{"compound": "BeScAlS4", "space_group": "P21/c", "method": "r2SCANh", "magnetic moment per atom [μB per atom]": 0.00}
{"compound": "VCrTeBr₃", "space_group": "Pmm2", "method": "r2SCAN+U+rVV10", "calculated density [g/cm³]": 4.91, "total DOS at the Fermi energy [per eV per atom]": 0.367}
{"compound": "Ba₂TiO₄ (dibarium titanate)", "space_group": "P2₁/c", "system": "(011) facet", "method": "r2SCAN meta-GGA", "surface energy γ [J m⁻²]": 0.70}
{"compound": "Sn₂Co₃S₂", "space_group": "R-3m", "method": "DFT (PBE)", "calculated density [g/cm³]": 7.19, "formation energy with respect to competing phases [meV/atom]": -25, "cohesion energy [eV atom⁻¹]": 4.27, "total DOS at the Fermi energy [per eV per atom]": 0.32, "measured": "density = 7.23 g/cm³ (rhombohedral, calculated from lattice parameters)"}
{"compound": "HfTeO₅", "space_group": "P-1", "method": "r2SCAN+D3", "calculated density [g/cm³]": 7.71, "formation energy with respect to competing phases [meV/atom]": 15}
{"compound": "SmGa4", "space_group": "I4/mmm", "method": "the Hubbard-I limit (on PBEsol, with multiplets scaled to measurement)", "position of the empty 4f level relative to E_F [eV]": 0.05, "Hubbard-I lanthanide valency": 3}
{"compound": "Au₄Mg", "space_group": "I4/m", "method": "DFT (PBE)", "bulk modulus K [GPa]": 119}
{"compound": "LiLaSnP2", "space_group": "Cmc21", "method": "r2SCAN meta-GGA", "calculated density [g/cm³]": 4.49, "formation energy with respect to competing phases [meV/atom]": 76, "cohesion energy [eV atom⁻¹]": 4.01}
{"compound": "Al₃Sc₂Li", "space_group": "P-3m1", "method": "DFT (PBE)", "calculated density [g/cm³]": 2.67, "formation energy with respect to competing phases [meV/atom]": 59, "cohesion energy [eV atom⁻¹]": 3.69, "total DOS at the Fermi energy [per eV per atom]": 0.48}
{"compound": "CrLiS₂", "space_group": "P-3m1", "method": "DFT (PBE)", "maximum local magnetic moment [μ_B]": 2.54, "saturation magnetic polarisation J_s [T]": 0.00, "min(E_non-FM) − E_FM [meV per magnetic atom]": -42, "measured": "ordered moment = 2.26 μB (for Cr, powder neutron diffraction)"}
{"compound": "Be₂BP₂", "space_group": "P2/m", "method": "r2SCAN meta-GGA", "magnetic moment per atom [μB per atom]": 0.00}
{"compound": "kamiokite (Mo₃Fe₂O₈)", "method": "r2SCAN+U", "V/N [Å^3/atom]": 11.3, "measured": "volume = 11.20 Å³/atom (diffraction)"}